According to r2SCAN, Au migration by the interstitial mechanism in Ga2O3 (space group C2/m) (β-phase, charge +1) has a migration energy along [0 1 0] of 0.70 eV, an upper limit of the migration energy within the (2 0 -1) plane of 2.18 eV and an upper bound on the 3D migration barrier of 2.60 eV.
According to r²SCAN+rVV10, a random alloy of Ba2.688Sr0.312GeO (space group Pnma) has a V/N of 30.0 Å³/atom.
At the r2SCAN level, the (20-1) surface of Ca4Al2Si2O11 (space group C2) (terminated by a half-occupied layer of Ca, with O beneath) shows a γ_avg of 0.95 J m-2, an E − E_VBM of occupied surface states of 0.16 eV, a lowest empty surface level below the bottom of the conduction band of 1.23 eV and an average isotropic surface stress (positive = tensile) of 0.9 N/m.
At the r²SCAN+rVV10 with HSE06 band edges level, substitutional Sn on the In site in WZ indium(III) arsenide (Δμ at the growth limit of lowest defect ΔHf) shows a formation energy E_f of the defect with charge +1 for a Fermi level at the top of the valence band of -0.40 eV and a formation energy E_f of the defect with charge 0 for a Fermi level at the top of the valence band of 0.06 eV.
At the r²SCAN with HSE06 band edges level, substitutional Al on the Ge site in BaGeTeO6 (space group P312) (remark: further charges may be stable) shows a spectral width of the emission at T = 300 K (e⁻ capture, initial q = 0) of 0.84 eV.
At the HSE06 level, the Ba-S pair (Ba_Hf–S_O) in baddeleyite-type hafnium dioxide (remark: the host may rearrange around Ba_Hf(0)) shows an Eb for neutral pair from neutral constituents (energy cost of separating the pair) of 3.03 eV.
At the r2SCAN level, Mg2SnGeN4 (space group Pmn21) shows a calculated E_gap of 1.95 eV.
At the r²SCAN with HSE06 band edges level, interstitial Zn in ZnSO4 (space group Pnma) (remark: further charges may be stable; By its imaginary polar vibration the perfect crystal would distort at 0 K, and these numbers are for the undistorted form) shows a zero-phonon energy for hole capture at a centre of charge 0 of 4.63 eV, a reorganisation energy λ for hole capture by a centre of charge 0 of 2.32 eV, an average phonon energy ⟨ħω⟩ for hole trapping at a defect of charge 0 of 42 meV, a lower bound on the electron–phonon coupling strength (Huang–Rhys S) for hole capture at defect charge 0 of 55.0, a classical activation barrier to radiationless hole capture at a centre of charge 0 of 0.58 eV and a PL peak position for radiative hole capture by the 0 charge state of 2.32 eV.
At the r2SCAN level, forsterite (magnesium orthosilicate) (space group Pnma) shows a V/N of 10.3 Å³/atom. When it is measured, the volume is 10.34 Å³/atom (diffraction).
According to DD-RSH-CAM, substitutional Co on the Li site in Li4Ta3NbO12 (space group R3) (at (0, 0, 0.75), Wyckoff 3a) has a trap level Et − Ev (+4/+3) of 0.62 eV, a trap depth Ec − Et (+4/+3) of 5.72 eV, a trap level Et − Ev (+1/0) of 5.59 eV and a trap depth Ec − Et (+1/0) of 0.76 eV.
According to r²SCAN with HSE06 band edges, substitutional Cl on the O site in thortveitite-type indium disilicate (2c site (0, 0, 0.5), most favorable growth conditions for this defect) (remark: further charges may be stable) has a defect formation energy E^f for a mid-gap Fermi level of 1.57 eV.
At the r²SCAN with HSE06 band edges level, Ti on Ta's site in CaBi2Ta2O9 (space group Cmc21) (in the growth that favours it most) (remark: further charges may be stable) shows a defect formation energy E^f for a mid-gap Fermi level of 0.00 eV.
According to r2SCAN, the (001) surface of SmMn2Si2 (space group I4/mmm) (Sm-terminated, with Si beneath and, on the other side, Si-terminated, with 2 Mn beneath) has a γ_avg of 1.74 J m-2 and an average isotropic surface stress (positive = tensile) of 0.3 N/m.
According to r2SCAN, the (10-10) surface of BaAg5 (space group P6/mmm) (terminated by a half-occupied layer of Ag, with BaAg beneath) has a vacuum work function of 3.02 eV.
According to r²SCAN with HSE06 band edges, interstitial Ba in barium metaniobate (BaNb2O6) (space group Pbam) (remark: further charges may be stable) has a N_unpaired (q = +2) of 0.00 and a N_unpaired (q = +1) of 1.
At the r2SCAN level, the (001) surface of CuNb13O33 (space group C2/m) (ending in half a plane of NbO over O) shows an outward displacement of the outermost Nb atoms relative to the slab centre of -0.18 Å and an outward displacement of the outermost O atoms relative to the slab centre of 0.36 Å.